DFT results

vdW-DF3-opt2 predicts that D023 ZrAl₃ (space group I4/mmm) has a cell volume per atom of 17.3 Å³/atom. In experiments on ZrAl3 (I4/mmm), the volume is 17.28 Å³/atom (diffraction). B3LYP predicts that hashemite (BaCrO₄) has a cell volume per atom of 16.2 Å³/atom. In the lab, it shows a volume of 15.38 Å³/atom (diffraction). HSEsol gives β-Ti₃Au (space group Pm3̄n) a cell volume per atom of 16.0 Å³/atom. In experiments on Ti3Au (Pm-3n), the volume is 16.54 Å³/atom (diffraction). PBE+D3 gives orthorhombic Cr₇C₃ a cell volume per atom of 9.2 Å³/atom. As measured, it has a volume of 9.63 Å³/atom (diffraction). BLYP gives spinel ZnSc₂S₄ a cell volume per atom of 21.9 Å³/atom. r2SCAN+D3 predicts that SrFe₁₂O₁₉ (space group P6₃/mmc) (remark: D3 may have made this false) has a cell volume per atom of 10.6 Å³/atom. In the lab, it shows a volume of 10.81 Å³/atom (293 K, diffraction). MS2 predicts that skutterudite CoP₃ has a cell volume per atom of 14.3 Å³/atom. In the lab, it shows a volume of 14.33 Å³/atom (diffraction). PBE gives rock-salt SrTe (space group Fm3̄m) a cell volume per atom of 38.0 Å³/atom. rev-vdW-DF2 predicts that type-I clathrate Ba₄Au₃Ge₂₀ has a cell volume per atom of 23.9 Å³/atom. In the lab, it shows a volume of 23.32 Å³/atom (diffraction). PBEsol, at 300 K with vibrations, on the crystal relaxed again in that gives Fe3Al2Si3O12 (space group Ia-3d) a cell volume per atom of 9.6 Å³/atom. In experiments on Fe3Al2Si3O12 (Ia-3d), the volume is 9.54 Å³/atom (100 K, diffraction). BLYP gives Bi₂MoO₆ (space group P2₁/c) (remark: it relaxed far from the starting structure) a cell volume per atom of 17.3 Å³/atom. Measurements on Bi2MoO6 (Pca21) find a volume of 13.59 Å³/atom (diffraction). AM05 gives β-GaS (space group P6₃/mmc) (remark: it relaxed far from the starting structure) a cell volume per atom of 30.2 Å³/atom. In the lab, GaS (P63/mmc) shows a volume of 21.57 Å³/atom (diffraction). PBE predicts that orthoferrite YbFeO₃ (space group Pnma) has a cell volume per atom of 10.8 Å³/atom. When it is measured, the volume is 11.01 Å³/atom (diffraction). B3LYP predicts that Tl₃AsS₄ fangite (remark: it relaxed far from the starting structure) has a cell volume per atom of 33.9 Å³/atom. Measurements on it find a volume of 27.39 Å³/atom (diffraction). r2SCAN+D4 predicts that BaDy2CuO5 (space group Pnma) has a cell volume per atom of 13.5 Å³/atom. As measured, it has a volume of 13.81 Å³/atom (diffraction). PET-OMat (a learned potential that was trained on PBE), at its own relaxed structure and not DFT's gives Lu₅In₃ (space group P6₃/mcm) a cell volume per atom of 27.2 Å³/atom. r2SCAN0 gives perovskite NaMnF₃ a cell volume per atom of 12.4 Å³/atom. Experiment gives NaMnF3 (Pnma) a volume of 12.76 Å³/atom (diffraction). MACE-MPA-0 (a learned potential that was trained on PBE), at its own relaxed structure and not DFT's gives Ir₂S₃ (space group Pbcn) a cell volume per atom of 16.4 Å³/atom. rVV10 gives TlTaS₃ (space group Pnma) a cell volume per atom of 23.9 Å³/atom. In the lab, TlTaS3 (Pnma) shows a volume of 22.97 Å³/atom (diffraction). PBEsol predicts that chalcopyrite CdSnP2 (space group I-42d) has a cell volume per atom of 25.1 Å³/atom. r2SCANh predicts that CoNb2O6 (space group Pbcn) has a cell volume per atom of 11.3 Å³/atom. Experimentally, it has a volume of 11.32 Å³/atom (diffraction). BLYP gives α-Zn₃P₂ (space group P4₂/nmc) a cell volume per atom of 20.4 Å³/atom. In the lab, it shows a volume of 18.59 Å³/atom (diffraction). PBE gives TaPt₃ (space group P2₁/m) a cell volume per atom of 15.9 Å³/atom. Experiment gives it a volume of 15.35 Å³/atom (diffraction). rev-vdW-DF2 predicts that skutterudite CoAs₃ (space group Im3̄) has a cell volume per atom of 17.4 Å³/atom. Measurements on it find a volume of 17.20 Å³/atom (diffraction).